## MgP [#189]
PET-MAD-S 1.6 (machine-learned potential) results
volume: 18.8 Å³ per atom

## Ni2TaB2 [#139]
DFT (PBEsol) results
volume: 9.5 Å³ per atom

## Ag2Li2SeTe [#187]
r2SCAN meta-GGA results
volume: 21.2 Å³ per atom

## GaInBr6 [#5]
optB88-vdW results
volume: 30.3 Å³ per atom

## ZnSnSbBi [#160]
DFT (PBEsol) results
volume: 32.5 Å³ per atom

## tetragonal Ni3Ta, +2.4% equibiaxial strain in (100)
EAM (force field) results
volume: 12.1 Å³ per atom
experiment: unstrained Ni3Ta (I4/mmm): volume 12.26 Å³/atom (diffraction)

## Al4Co [#139]
DFT (PBEsol) results
volume: 14.3 Å³ per atom

## NiRu3Si2 [#115]
HSE06 hybrid DFT results
volume: 13.8 Å³ per atom

## Al2InBN4 [#111], +3.6% [001] uniaxial strain
PET-OMAD-S (machine-learned potential) results
volume: 10.4 Å³ per atom

## Rh2SrAs2 [#154]
DFT (PBEsol) results
volume: 20.0 Å³ per atom

## YRu2GeSi [I4mm], +1% biaxial strain in the (001) plane
HSE06 hybrid DFT results
volume: 17.1 Å³ per atom

## AlGa2BN4 [#111]
r2SCAN meta-GGA results
volume: 9.6 Å³ per atom

## AuLaSrS3 [#63]
MACE-MPA-0 (machine-learned potential) results
volume: 25.0 Å³ per atom

## V2SbS [#160]
DFT (PBEsol) results
volume: 15.8 Å³ per atom

## GaTlF6 [#148]
WC results
volume: 13.1 Å³ per atom

## CeCoGe3 [I4mm], +1% uniaxial strain along [100]
r2SCAN+SOC results
volume: 17.9 Å³ per atom
experiment: unstrained CeCoGe3 (I4mm): volume 18.34 Å³/atom (diffraction)